Computed values

With PBEsol, we obtain for Zr2PbH in I4/mcm, #140 a volume per atom of 17.7 Å³ per atom. Calculations on ZrNBr in Pmmn with r2SCAN yield a volume per atom of 22.4 Å³ per atom. In the lab, it shows a volume of 21.37 Å³/atom (diffraction).